First-principles data

ZnAlBO$_{4}$ (No. 82), ε$_{biax}$ = +1.6% in the (001) plane, all other strains zero by DD-r2SCANH => theoretical minimum direct energy gap 8.049 eV
CuPt-ordered GaAlAs2 (R3m), at 0.5 GPa by HSE => theoretical minimum direct energy gap 1.790 eV
SnGeS4 (I-4), +1.5% biaxial strain in the (100) plane by GGA-PBEsol => theoretical minimum direct energy gap 1.997 eV
c-trihafnium tetranitride by HSE => theoretical minimum direct energy gap 1.926 eV; vs measured: band gap 1.8 eV (cubic Th3P4 type, nearly direct; spectroscopy combined with theory, soft X-ray spectroscopy)
Fr$_{2}$CdH$_{4}$ (No. 139), strained +1.8% in shear between [001] and [110] by HSE => theoretical minimum direct energy gap 2.582 eV, strain energy 0.109 meV atom⁻¹, shearing stress 0.103 GPa
MgCdSn$_{2}$P$_{2}$As$_{2}$ (No. 1), under uniaxial strain of +1.5% in the [100] direction by HSE => theoretical minimum direct energy gap 1.169 eV, strain energy 0.971 meV atom⁻¹, longitudinal stress in uniaxial tension (+) or compression (−) 0.795 GPa
LiO (P42/mnm) by HSE => theoretical minimum direct energy gap 5.907 eV; vs measured: LiO (P63/mmc): optical gap 3.0 eV (powder, 295 K, UV/Vis diffuse reflectance)
SnSiO4 (I-4) by DD-r2SCANH => theoretical minimum direct energy gap 7.972 eV
Li$_{5}$TlO$_{4}$ (No. 10) by WC => theoretical minimum direct energy gap 1.964 eV
H$_{2}$HgNCl (No. 51), under uniaxial strain of +1% in the [010] direction by GW (G0W0@HSE06) => theoretical minimum direct energy gap 5.263 eV
Mg2AgAlTe4 (I-42m) by HSE => theoretical minimum direct energy gap 2.613 eV
In2GaP2As (Cm) by TASK => theoretical minimum direct energy gap 1.470 eV
CdZn$_{4}$Se$_{4}$Te (No. 8) by PBEsol+U => theoretical minimum direct energy gap 0.913 eV
In3Ga2P4As (Imm2), -0.5% biaxial strain in the (001) plane by DD-r2SCANH => theoretical minimum direct energy gap 1.458 eV
BeZnS2 (P-4m2) by WC => theoretical minimum direct energy gap 3.052 eV
wurtzite aluminum monophosphide, +2% (0001) biaxial strain by GGA-PBEsol => theoretical minimum direct energy gap 1.878 eV; vs measured: unstrained AlP (F-43m): smallest direct gap 3.62 eV
LiCu$_{3}$TiTe$_{4}$ (No. 215) by HSE => theoretical minimum direct energy gap 2.077 eV
Al$_{2}$TeS$_{4}$ (No. 12), using the Ga$_{2}$TeS$_{4}$ cell parameters by HSE06+D3 => theoretical minimum direct energy gap 2.728 eV
GeSi$_{3}$ (No. 115), strained +1.5% in shear between [100] and [001] by MN15 => theoretical minimum direct energy gap 2.364 eV
AlN (Fm-3m), -1.5% biaxial strain in the (111) plane by r2SCANh => theoretical minimum direct energy gap 7.719 eV; vs measured: AlN (F-43m): smallest direct gap 5.93 eV (film, spectroscopic ellipsometry)
W2SeS2Te (Cm) by BEEF-vdW => theoretical minimum direct energy gap 0.643 eV
InTaO4 (Cmmm), +2% uniaxial strain along [100] by DD-RSH-CAM => theoretical minimum direct energy gap 4.892 eV
Li$_{2}$Te (dilithium telluride) (No. 194) by HSE => theoretical minimum direct energy gap 3.296 eV
In$_{2}$Al$_{2}$AsP$_{3}$ (No. 156) by CAM-B3LYP => theoretical minimum direct energy gap 4.209 eV